DFT results

Formula; Space group; experiment; Theory; Volume [Å^3/atom]
La7MoO32SnTa7; P1; -; r2SCANh; 13.7
HSn2Ta7; I4/mmm; -; r2SCAN meta-GGA; 17.3
Ga2TiZn; P4/mmm; -; r2SCAN meta-GGA; 14.8
Al5MoZn2; P3; -; r2SCAN meta-GGA; 15.0
iridium trifluoride; Im-3; IrF3 (R-3c): volume 12.13 Å³/atom (diffraction); r2SCAN+rVV10; 12.8
CsTh2I5; P-1; -; r2SCAN+rVV10; 40.8
Ga5Ge7Mo2NbTi3; C2; -; OFR2; 15.4
AsIZn2; I-42d; -; r2SCAN+rVV10; 26.8
Hg3Nb2Re4Ti4; I4/mmm; -; r2SCAN meta-GGA; 17.0
Hg5Os3Re2Ti6; P4/mmm; -; r2SCAN+rVV10; 17.4
Al6BeC7Nb14; P63/m; -; r2SCAN meta-GGA; 14.4
Mg3Rh2F12; P-421m; -; r2SCAN meta-GGA; 11.6
S5Si3; P-1; -; r2SCAN+rVV10; 25.0
AlCo2Ho2; Immm; -; r2SCAN meta-GGA; 18.2
O13P2Si4; P1; -; r2SCAN+rVV10; 14.2
Al28C20Si; R-3; -; SCAN; 11.7